Experiment gives unstrained TeO2 (P41212) a band gap of 3.58 eV (powder, 295 K, diffuse reflectance). At the DD-r2SCANH level, α-TeO2 (P4_12_12) (uniaxial [001] strain of +1%) shows a calculated Eg of 4.7 eV.
At the LDA level, Fe3Co4Ge2 (P-3m1) (remark: doubtful: it includes the strain energy of another functional's geometry) shows a formation energy per atom of -0.1 eV per atom.
According to LDA, B7NSb6 (I-4m2) has a calculated Eg of 0.0 eV.
According to r²SCAN, Yb2O2S (P-3m1) (at p = 6 GPa) has a volume of 15 Å³/atom.